zincblende gallium arsenide [F-43m] by PBE → Hill shear modulus 40.52 GPa, Hill-averaged Young's modulus 99.57 GPa, single-crystal elastic constant C11 99.58 GPa, single-crystal elastic constant C12 41.97 GPa, single-crystal elastic constant C44 50.92 GPa [experiment: shear modulus 48.8 GPa (zincblende, isotropic polycrystal average), Young's modulus 116 GPa, C11 119 GPa (cubic, 298 K), C12 53.2 GPa, C44 59.4 GPa (zincblende, single crystal, pure)]
Bi2PbTiO6 [Pmm2] by SCAN → volume per atom 16.8 Å^3/atom
NiI<sub>2</sub> (nickel iodide), isolated sheet by PET-OMat-S (machine-learned potential) (remark: not the ground state; without LO-TO splitting) → highest phonon wavenumber at q = 0 (without LO–TO splitting) 159 cm-1
HfZr<sub>2</sub>N<sub>3</sub> [C2/m], -2% uniaxial strain along [001] by SevenNet-0 (machine-learned potential) → strain energy 3.571 meV per atom, longitudinal stress in uniaxial tension (+) or compression (−) -4.702 GPa
MgZnGa<sub>4</sub>O<sub>8</sub> [F-43m], -2.4% biaxial strain in the (110) plane by PBE → theoretical minimum direct band gap 2.800 eV [experiment: unstrained Zn0.5Mg0.5Ga2O4 (alloy, spinel, Fd-3m): band gap 4.75 eV (single crystal)]
ZrTa<sub>3</sub>C<sub>4</sub> [C2/m], +1% biaxial strain in the (001) plane by r²SCAN → unit cell dimension a 10.20 angstrom, unit cell dimension b 4.571 angstrom, cell length c 9.046 angstrom, D<sub>calc</sub> 12.07 g cm⁻³, mean nearest-neighbour distance 2.242 angstrom, shortest bond length from C to its first coordination sphere 2.219 angstrom
BaTi<sub>2</sub>Sb<sub>2</sub>S [P4/mmm] by WC → magnetization M 0.25 μB/atom
MgHgSeTe [R3m] by r²SCAN (remark: without LO-TO splitting) → highest phonon wavenumber at q = 0 (without LO–TO splitting) 244 cm-1
NbReS<sub>4</sub>, isolated sheet by RPBE → ionisation energy 5.64 eV
Be<sub>3</sub>InPSb<sub>2</sub> [P-6m2] by r²SCAN → mean density of states in a window of roughly ±0.2 eV centred on E<sub>F</sub> 0.230 states/eV per atom
L12 PdCu<sub>3</sub> by revPBE → mean density of states in a window of roughly ±0.2 eV centred on E<sub>F</sub> 0.379 states/eV per atom, mean Fermi velocity ⟨v<sub>F</sub>⟩ 6.252 10⁵ m/s
akimotoite (magnesium metasilicate) by rigid-ion Morse (force field) → ΔE relative to Pbcn 158.4 meV per atom
CoPtNi<sub>2</sub>Si<sub>4</sub> [Pm], +2% uniaxial strain along [001] by vdW-DF-cx → mean density of states in a window of roughly ±0.2 eV centred on E<sub>F</sub> 0.283 states/eV per atom
Zr<sub>2</sub>GeSiO<sub>8</sub> [P-4m2], -1.5% biaxial strain in the (100) plane by PBEsol (remark: doubtful) → direction-averaged hole mass m<sub>h</sub> (harmonic mean) 2.748 mₑ
Bi<sub>2</sub>Te<sub>2</sub>Se, isolated sheet, +1.6% biaxial strain in its plane by PBE0@PBE → theoretical E<sub>gap</sub> 1.79 eV
MoRu<sub>3</sub> [Pm-3m] by r²SCAN+rVV10 → single-crystal elastic constant C44 237.7 GPa, Hill-averaged Poisson ratio 0.272, polycrystalline longitudinal sound velocity 6.878 km/s, polycrystalline transverse sound velocity 3.848 km/s, elastic Debye temperature θ<sub>D</sub> 529.3 K
ordered In<sub>0.4</sub>Al<sub>0.6</sub>As [C2], -0.5% biaxial strain in the (001) plane by PET-MAD-S 1.6 (machine-learned potential) → volume per atom 24.8 Å^3/atom
HfWSbP [Imm2], +2.4% biaxial strain in the (001) plane by PBE (remark: doubtful) → mean Fermi velocity ⟨v<sub>F</sub>⟩ 3.586 10⁵ m/s
Ca2FeRh4C4 [Fmmm] by PBE → unit cell dimension a 5.357 angstrom, unit cell dimension b 9.749 angstrom, cell length c 10.71 angstrom
PbGeO<sub>2</sub> [P4mm] by rev-vdW-DF2 → conduction-band effective mass 0.29 mₑ
wurtzite mercury selenide [P6<sub>3</sub>mc] by PBE+D3(BJ) → elastic Debye temperature θ<sub>D</sub> 134.1 K [experiment: HgSe (F-43m): Debye temperature 151 K]
LiFeP<sub>2</sub>O<sub>7</sub> (lithium iron(III) pyrophosphate) [P2<sub>1</sub>], -3% uniaxial strain along [001] by PBE (remark: not the ground state) → volume per atom 12.2 Å^3/atom [experiment: unstrained LiFeP2O7 (P21): volume 11.51 Å³/atom (diffraction)]
fcc titanium by GFN1-xTB (tight binding) → Hill shear modulus 60.70 GPa, Hill-averaged Young's modulus 160.7 GPa, single-crystal elastic constant C11 220.3 GPa, single-crystal elastic constant C12 117.5 GPa, single-crystal elastic constant C44 67.86 GPa [experiment: Ti (P63/mmc): shear modulus 44.8 GPa (polycrystal, 298 K); Ti (alpha, P63/mmc): Young's modulus 105 GPa (polycrystal)]
PbSiN<sub>2</sub> [P3m1], +0.5% biaxial strain in the (0001) plane by PBE+D3(BJ) → direction-averaged hole mass m<sub>h</sub> (harmonic mean) 0.450 mₑ, strain energy 0.740 meV per atom, average of the two in-plane principal stresses (tension taken as positive) 1.680 GPa